* AgSn (P-3m1): DFT (PBEsol) (remark: doubtful) Fermi-surface average of v_F 9.521 10⁵ m/s
* tetragonal ordered AlP0.5Sb0.5 (P-4m2), at 4 GPa: DFT (PBEsol) volumetric change -5.170 %
* NaYS2 (R-3m): DFT (LDA) V/N 21.2 A^3/atom [expt.: volume 22.49 Å³/atom (302 K, diffraction)]
* purple gold (AuAl2), +1.6% biaxial strain in the (110) plane: DFT (r2SCAN) mean density of states in a window of roughly ±0.2 eV centred on E_F 0.295 states/eV per atom, Fermi-surface average of v_F 10.96 10⁵ m/s, unscreened plasma energy averaged over polarisation directions 7.625 eV, (ρλ)_avg over directions 10.26 10⁻¹⁶ Ω m², strain energy 4.651 meV atom⁻¹, average in-plane stress (tensile positive) 2.697 GPa
* tetragonal TaSiC2 (P-4m2): DFT (PBEsol) formation energy 0.04 eV per atom
* hexagonal Ni3CuIn2 (P-6m2), on the lattice of Ni3AgIn2: DFT (PBEsol) c-axis resistivity–mean free path product 10.72 10⁻¹⁶ Ω m²
* rhombohedral NbSiC2 (R3m): PET-OMAD-S (machine-learned potential) elastic stiffness coefficient c44 45.92 GPa, Hill-averaged Poisson ratio 0.328, longitudinal wave velocity of the polycrystalline aggregate 7.767 km s⁻¹, v_t (polycrystal) 3.933 km s⁻¹, Debye temperature derived from elastic moduli 570.6 K
* trigonal ordered Hf0.5Ti1.5AlC (P3m1): DFT (PBEsol) resistivity ρ at 300 K 12.8 μΩ-cm
* diamond cubic tin, at 1 GPa: DFT (PBEsol) mean density of states in a window of roughly ±0.2 eV centred on E_F 0.060 states/eV per atom
* tetragonal TiTaCN (P4/mmm): DFT (r2SCAN) (remark: doubtful: it includes the strain energy of another functional's geometry) formation energy -1.21 eV per atom
* tetragonal RhIrAl2 (P4/mmm): DFT (PBE) (remark: without LO-TO splitting) highest-frequency Γ mode without LO–TO splitting 409 cm-1
* InScAl2N4 (R-3m): DFT (PBEsol) mass density 5.561 g/cm3, average nearest-neighbor distance 2.124 angstrom, cell length a 3.052 angstrom, lattice constant c 29.95 angstrom, mean bond length between the In site and its 6 nearest neighbours 2.278 angstrom
* sphalerite (zinc sulfide), at 2.5 GPa: PET-OMAD-S (machine-learned potential) Hill-averaged shear modulus G_H 32.90 GPa, Hill Young's modulus E_H 87.65 GPa, elastic stiffness coefficient c11 112.5 GPa, elastic stiffness coefficient c12 74.04 GPa, elastic stiffness coefficient c44 47.14 GPa, Hill-averaged Poisson ratio 0.332 [expt.: ZnS (F-43m) at ambient pressure: Poisson's ratio 0.28 (Cleartran); ZnS (cubic, F-43m) at ambient pressure: shear modulus 33 GPa (polycrystal, 293 K), C11 104.6 GPa (293 K), C12 64.6 GPa; ZnS (zinc blende, F-43m) at ambient pressure: Young's modulus 74.5 GPa; ZnS (zincblende, F-43m) at ambient pressure: C44 45 GPa (298 K)]
* Ca2PI (R-3m), -2.4% biaxial strain in the (11-20) plane, other dimensions held: DFT (PBEsol) (remark: doubtful) electron band mass 0.40 m₀
* B1 niobium carbide, at 7.5 GPa: DFT (PBEsol) V/N 10.8 A^3/atom [expt.: NbC (Fm-3m) at ambient pressure: volume 11.16 Å³/atom (diffraction)]
* hexagonal CaScGeH (P-6m2): DFT (LDA) formation energy -0.64 eV per atom